Computed values

- SrAgAs (strontium silver arsenide) (P63/mmc, No. 194): MACE-MPA-0 (machine-learned potential) incompressibility 48 GPa
- Co-Ni-Cu compound Co5Ni2Cu (P3m1, No. 156), fixed Co5Ag2Cu cell: r2SCAN N(E) within ~0.2 eV of EF 0.802 states/eV per atom, spin polarisation in the vicinity of the Fermi level -64.94 %, highest spin moment of any atom 2.059 Bohr magnetons
- SnSi2CGe2 (P3m1), at 10 GPa: PBEsol V/N 17.4 Å3/atom
- ordered Ga0.2In0.8N (R3m, No. 160): PET-OMat-S (machine-learned potential) C44 51.53 GPa
- TiWO5 (titanium tungsten oxide) (Amm2, No. 38), +2.4% (001) biaxial strain: PBE (remark: doubtful: the average over energy may be far from the value at the Fermi level itself, and can even change the other way) N(E) within ~0.2 eV of EF 0.084 states/eV per atom
- 4H-SiC, -2.4% (0001) biaxial strain: PBE (remark: without LO-TO splitting) ω_max(Γ) 920 cm⁻¹; vs experimental value: unstrained SiC (3C (zinc blende), F-43m): highest zone-centre phonon 797.5 cm⁻¹ (292 K, FTIR reflectance)
- rock-salt CaS: B3LYP theoretical energy band gap 3.94 eV; vs experimental value: band gap 4.43 eV (NaCl structure, 2 K, indirect, X-Gamma)
- B2 GaCo (Pm-3m, No. 221), -1.6% uniaxial deformation along [111]: revPBE+SOC N(E) within ~0.2 eV of EF 0.599 states/eV per atom, Fermi velocity averaged over the Fermi surface 2.560 10⁵ m/s
- wurtzite AlP (P63mc), +2% biaxial strain in the (0001) plane: PBEsol energy difference ΔE with respect to the unstrained lattice 9.306 meV per atom, half-trace of the in-plane stress tensor (compression negative) 3.567 GPa
- cubic BN: LDA (remark: without LO-TO splitting) ω_max(Γ) 1077 cm⁻¹; vs experimental value: highest zone-centre phonon 1056 cm⁻¹ (zinc blende (cubic), Raman scattering)
- Mo-Cr-Bi compound MoCrBi4 (C2, No. 5): PBEsol unit-cell parameter a 12.60 Å, length of lattice vector b 6.714 Å, cell parameter along the c axis 9.514 Å, volumetric mass density 10.77 g/cm3, mean nearest-neighbour (NN) spacing 2.789 Å, β (conventional cell) 131.0 °
- B6P (R-3m, No. 166), +2% (10-10) biaxial strain: HSE06@PBE theoretical energy band gap 3.17 eV; vs experimental value: unstrained B6P (R-3m): band gap 3.3 eV (300 K, indirect)
- ZrSn2S6 (zirconium tin sulfide), sheet: HSE06@PBE theoretical direct band gap 2.448 eV
- HfWN2 (hafnium tungsten nitride) (P-6, No. 174): PBE N(E) within ~0.4 eV of EF 0.162 states/eV per atom
- V4NbN5 (vanadium niobium nitride) (R-3m, No. 166): GFN1-xTB (tight binding) C44 72.87 GPa, Poisson's ratio νH in the Hill approximation 0.359, polycrystalline longitudinal elastic wave velocity vl 5.909 km s⁻¹, transverse elastic wave velocity in the polycrystal 2.774 km s⁻¹, Debye characteristic temperature from elastic data 465.3 K
- ordered FeCo2In0.5Al0.5 (R-3m, No. 166), +2.4% (0001) biaxial strain: LDA (remark: doubtful) N(E) within ~0.2 eV of EF 0.364 states/eV per atom, spin polarisation in the vicinity of the Fermi level 14.67 %